{"formula": "Ca2Pt3O8", "sg": "R-3m", "xc": "HSE06", "calculated band-gap energy [eV]": 2.91}
{"formula": "LiYbAlF6", "sg": "P-31c", "xc": "HSE06", "calculated band-gap energy [eV]": 2.95}
{"formula": "Th2HfPt3Sn3", "sg": "Imm2", "xc": "r2SCAN", "density ρ [g/cm³]": 11.90, "E_hull (compound itself excluded from the hull) [meV/atom]": 37, "cohesion energy [eV per atom]": 6.12}
{"formula": "antifluorite magnesium stannide", "sg": "Fm-3m", "expt.": "shear modulus 34.2 GPa (single crystal, isotropic average of measured single-crystal elastic constants)", "xc": "r2SCAN+rVV10", "elastic shear modulus [GPa]": 37, "E-modulus [GPa]": 88}
{"formula": "MnMo2O7", "sg": "P42/m", "xc": "PBE", "largest atomic magnetic moment [μB]": 3.73, "μ_0M [T]": 0.00, "FM stabilisation energy against the most favourable competing order [meV per magnetic atom]": -28}
{"formula": "Sr2NiCoO5", "sg": "Ima2", "xc": "r2SCAN+U", "calculated band-gap energy [eV]": 0.00}
{"formula": "Cs3Ag3P2", "sg": "Cmcm", "xc": "HSE06", "calculated band-gap energy [eV]": 1.69}
{"formula": "CoCrTe", "sg": "F-43m", "xc": "PBEsol", "largest atomic magnetic moment [μB]": 2.75, "μ_0M [T]": 0.73, "magnitude of the spin polarization at the Fermi level [%]": 100, "FM stabilisation energy against the most favourable competing order [meV per magnetic atom]": 139}
{"formula": "barium antimonate", "sg": "P63/mcm", "expt.": "BaSb2O6 (P-31m): volume 15.59 Å³/atom (294 K, diffraction)", "xc": "r2SCAN", "cell volume per atom [Å3/atom]": 15.8}
{"formula": "Li2CoGeO4", "sg": "Pc", "xc": "PBE", "density ρ [g/cm³]": 3.88, "E_hull (compound itself excluded from the hull) [meV/atom]": 49, "cohesion energy [eV per atom]": 4.71}
{"formula": "Mo2Ir", "sg": "Cmcm", "xc": "r2SCAN+rVV10", "magnetic moment per atom [μB per atom]": 0.00}
{"formula": "TlAl2AsO6", "sg": "P312", "xc": "PBEsol, quasi-harmonic to first order", "mean linear thermal expansivity at room temperature calculated with the PBEsol functional [ppm/°C]": 14.0, "PBEsol Grüneisen parameter γ at room temperature": 1.22, "thermal pressure coefficient αK_T at room temperature (PBEsol) [MPa/K]": 2.56, "PBEsol linear CTE along a at room temperature [ppm/°C]": 6.6, "b-axis coefficient of thermal expansion α_b at room temperature calculated with PBEsol [ppm/°C]": 6.6, "axial thermal expansivity in the c direction at room temperature from DFT-PBEsol [ppm/°C]": 28.9}
{"formula": "MgBeS2", "sg": "P3m1", "xc": "HSE06", "calculated minimum direct band gap [eV]": 4.31}
{"formula": "CaB2C6", "sg": "P6/mmm", "xc": "r2SCAN", "E_hull (compound itself excluded from the hull) [meV/atom]": 34, "N(E_F) [per eV per atom]": 0.038}
{"formula": "K2COS2·2H2O", "sg": "C2", "xc": "HSE06", "calculated band-gap energy [eV]": 3.99}
{"formula": "Zr3Ni7B2", "sg": "R-3m", "xc": "r2SCAN", "density ρ [g/cm³]": 8.05, "E_hull (compound itself excluded from the hull) [meV/atom]": 108, "cohesion energy [eV per atom]": 5.63, "N(E_F) [per eV per atom]": 0.87}
{"formula": "Na2LuAuCl6", "sg": "P21/c", "xc": "HSE06", "calculated band-gap energy [eV]": 5.12}
{"formula": "Na2AgSn2", "sg": "I41/a", "xc": "r2SCAN", "magnetic moment per atom [μB per atom]": 0.00}
{"formula": "CeSiO4", "sg": "I41/amd", "xc": "r2SCAN+U", "elastic shear modulus [GPa]": 62, "E-modulus [GPa]": 167}
{"formula": "KCrF4", "sg": "P4/mmm", "xc": "r2SCAN", "magnetic polarization (J = μ_0M) from r2SCAN [T]": 0.00}
{"formula": "Ba3MnSe4", "sg": "I-43m", "xc": "r2SCAN", "cell volume per atom [Å3/atom]": 30.2}
{"formula": "Rb2TlInH4", "sg": "Pmc21", "xc": "HSE06", "magnetic moment per atom [μB per atom]": 0.00}
{"formula": "FLiBe", "sg": "I-42m", "xc": "r2SCANh", "magnetic moment per atom [μB per atom]": 0.00}
{"formula": "KNiFeF6", "sg": "Imma", "xc": "r2SCAN+U", "density ρ [g/cm³]": 3.27, "E_hull (compound itself excluded from the hull) [meV/atom]": 36}
{"formula": "CrFeBe4", "sg": "F-43m", "xc": "r2SCAN", "heat of formation [eV per atom]": -0.13}
{"formula": "RbAuTe2", "sg": "P4/mbm", "xc": "r2SCAN", "heat of formation [eV per atom]": -0.63}
{"formula": "Na3NiFe2O6", "sg": "C2/m", "xc": "r2SCAN+U", "remark": "the magnetic order is undecided", "magnetic moment per atom [μB per atom]": 0.00}
{"formula": "Cs2CdPdCl6", "sg": "I4/mmm", "xc": "HSE06", "calculated band-gap energy [eV]": 1.83}
{"formula": "LaMg2H7", "sg": "P41212", "expt.": "density 3.349 g/cm³", "xc": "r2SCAN", "density ρ [g/cm³]": 3.30, "E_hull (compound itself excluded from the hull) [meV/atom]": 12, "cohesion energy [eV per atom]": 2.79}
{"formula": "HfFe6Ge6", "sg": "P6/mmm", "expt.": "volume 13.48 Å³/atom (diffraction)", "xc": "PBE", "cell volume per atom [Å3/atom]": 13.8}
{"formula": "KPt3IrO8", "sg": "R-3m", "xc": "r2SCAN", "density ρ [g/cm³]": 7.37, "E_hull (compound itself excluded from the hull) [meV/atom]": 24, "cohesion energy [eV per atom]": 4.49}
{"formula": "Ca3PCl3 perovskite", "expt.": "volume 26.22 Å³/atom (diffraction)", "xc": "r2SCAN+rVV10", "cell volume per atom [Å3/atom]": 25.8}